First-principles data

Formula, Symmetry, System, Theory, Remark, Result, experimental value
rhombohedral rubidium germanium iodide, "R3m, rhombohedral", -, r2SCAN, -, calculated minimum vertical band gap 1.020 eV, -
MnFe5Ni6, "P4/mmm, tetragonal", "(001) biaxial strain, ε_∥ = -3%, ε_⊥ = 0", MEAM (force field), -, strain energy E_s 29.07 meV atom⁻¹; average in-plane stress (σ_xx + σ_yy)/2 (tensile > 0) -14.59 GPa, -
zinc blende indium(III) nitride, -, -, PBE, -, θ_D from elastic constants 360.3 K, "InN (P63mc): Debye temperature 660 K (calorimetric, fit over narrow temperature range, heat capacity Debye fit)"
Zr4Hf3N7, "C2/m, monoclinic", (001) in-plane biaxial strain of +3%, vdW-DF, -, density of states within about 0.4 eV of the Fermi energy 0.306 states/eV per atom, -
Na5CoSO2, "P4/mmm, tetragonal", -, PBEsol, -, net magnetic moment μ 0.2 μB per atom, -
CsReS4, "I41/amd, tetragonal", -, PBEsol, -, calculated minimum vertical band gap 1.215 eV, -
ordered SrHf0.5Zr0.5O3, "Pmm2, orthorhombic", -, PBE, doubtful, hole conductivity effective mass (directional harmonic mean) 1.404 m_e, -
BaMnC2O6, "R-3c, rhombohedral", -, PBE+U, -, net magnetic moment μ 0.5 μB per atom, -
Co2Pd, "P4/mmm, tetragonal", using the Co2Cu cell parameters, PBEsol, -, net magnetic moment μ 1.3 μB per atom, -
Ge4SnC3, "P3m1, trigonal", (0001) in-plane biaxial strain of +1%, PET-OMat-S (machine-learned potential), -, volume per atom 16 Å3/atom, -
Hf2Ti3B2C3, "Cm, monoclinic", "(010) biaxial strain, ε_∥ = +1%, ε_⊥ = 0", PBE, -, density of states within about 0.2 eV of the Fermi energy 0.314 states/eV per atom; strain energy E_s 3.310 meV atom⁻¹; average in-plane stress (σ_xx + σ_yy)/2 (tensile > 0) 5.067 GPa, -
alpha-quartz silicon dioxide, -, -, PBE, -, calculated minimum vertical band gap 6.254 eV, "SiO2 (P42/mnm): optical gap 8.75 eV (single crystal, 290 K, optical absorption threshold)"